Calculated properties

Cd2Rh3Sb in P-3m1 (using the Rh3Zn2Sb cell parameters) was studied in SevenNet-l3i5 (machine-learned potential), where its lowest zone-centre optic mode frequency (negative when imaginary) equals 100.0 1/cm. Zn3BeTe3S in Cm was studied in GGA-PBEsol, where its low-frequency dielectric constant equals 10.7. Within r2SCAN+SOC, BaGa4Si3 in P4/mmm is found to have a mean atomic volume of 20.4 Å3/atom. Within SevenNet-l3i5 (machine-learned potential), Au6TeSe6 in R-3m (remark: doubtful: the cell is unstable against strain in DFT) is found to have an elastic tensor component C44 of 15.53 GPa, a Poisson's ratio (Voigt–Reuss–Hill average) of 0.401, a longitudinal sound velocity v_l (polycrystalline) of 2.899 km/s, a polycrystalline shear wave velocity of 1.178 km/s and a θ_D from the mean sound velocity of 136.8 K. Within GGA-PBEsol, Sc2SbTe in R3m is found to have an elastic tensor component C13 of 52.53 GPa, an elastic tensor component C33 of 121.5 GPa, an elastic tensor component C44 of 51.84 GPa, an orientationally averaged unscreened plasma frequency of 2.900 eV, a Drude ħω_p (ab-plane component) of 3.250 eV and a c-axis Drude plasma frequency of 2.024 eV. TiNH in F-43m (on the lattice of ZrNH) was studied in B1WC, where its theoretical energy gap equals 1.32 eV. MgGeP2 in P-4m2 was studied in PBEsol on HSE06 bands+SOC, where its electron mobility averaged over all directions at 300 K equals 967.2 cm2/V·s, its μ_n (⊥ c, T = 300 K) equals 982.5 cm2/V·s, its electron mobility along the c axis at 300 K equals 936.7 cm2/V·s, its directionally averaged hole mobility at 300 K equals 65.27 cm2/V·s and its hole mobility perpendicular to the c axis at 300 K equals 77.75 cm2/V·s. Within PBEsol+D3(BJ), MgCaTe2 in P4/mmm (remark: without LO-TO splitting) is found to have an ω_max(Γ) of 220 1/cm. Within r²SCAN, Al2GaP2Sb in Imm2 is found to have an average electron effective mass of 0.21 mₑ. PCl2Br in P1 was studied in LDA, where its low-frequency dielectric constant equals 5.6. Within GGA-PBEsol, CrSi2-type TaGe2 (at 20 gigapascals) is found to have a lowest zone-centre optic mode frequency (negative when imaginary) of 79.99 1/cm. Be6S5O in P31m (+1.6% biaxial strain in the (0001) plane) was studied in r²SCAN, where its a equals 5.835 Å, its c lattice constant equals 5.410 Å, its volumetric mass density equals 2.398 g cm⁻³, its mean nearest-neighbour distance equals 1.934 Å, its smallest first-neighbour distance of beryllium equals 1.716 Å and its longest Be–neighbour distance in the first coordination sphere equals 2.084 Å. AlInGa2S4Se2 in P1 (+0.8% uniaxial strain along [010]) was studied in MACE-MPA-0 (machine-learned potential), where its lowest zone-centre optic mode frequency (negative when imaginary) equals 31.75 1/cm. ZnMgGeSe4 in I-4 was studied in LDA, where its theoretical energy gap equals 1.73 eV. LaSr2Ba in P4/mmm was studied in GGA-PBEsol, where its elastic tensor component C13 equals 13.92 GPa, its elastic tensor component C33 equals 13.88 GPa, its elastic tensor component C44 equals 15.25 GPa, its orientationally averaged unscreened plasma frequency equals 2.144 eV, its Drude ħω_p (ab-plane component) equals 2.313 eV and its c-axis Drude plasma frequency equals 1.759 eV. Pb3S2Te in P-3m1 was studied in GGA-PBEsol (remark: without LO-TO splitting), where its ω_max(Γ) equals 219 1/cm. GaSc2Mg in P4/mmm was studied in r²SCAN, where its DOS near E_F (about ±0.2 eV) equals 0.815 states/eV per atom, its average band velocity magnitude at E_F equals 2.982 10⁵ m/s, its orientationally averaged unscreened plasma frequency equals 3.613 eV, its Drude ħω_p (ab-plane component) equals 3.544 eV, its directionally averaged resistivity–mean free path product equals 14.73 10⁻¹⁶ Ω m² and its ρλ figure of merit for basal-plane transport equals 16.98 10⁻¹⁶ Ω m². Within MACE-MPA-0+D3(BJ) (machine-learned potential), 2-MnP4 (+1% biaxial strain parallel to (010)) (remark: without LO-TO splitting) is found to have an ω_max(Γ) of 475 1/cm. Within vdW-DF3-opt1, Cu2NiIr in P4mm is found to have a mean atomic volume of 12.0 Å3/atom. Within SCAN+rVV10, ZnAu2GeTe4 in I-4 is found to have a mean atomic volume of 28.6 Å3/atom. HgPb3S3Se in Pmmm was studied in r²SCAN, where its enthalpy of formation equals -0.51 eV atom⁻¹. In experiments on unstrained C (R-3m), the volume is 8.74 Å³/atom (diffraction). rhombohedral graphite (C) (+2% uniaxial deformation along [11-20]) was studied in SCAN+rVV10, where its mean atomic volume equals 8.9 Å3/atom. Within MACE-MPA-0 (machine-learned potential), Cd3MgSe3Te in P3m1 (remark: without LO-TO splitting) is found to have an ω_max(Γ) of 268 1/cm. Al2PAs in R-3m was studied in HSE06, where its mean atomic volume equals 17.0 Å3/atom.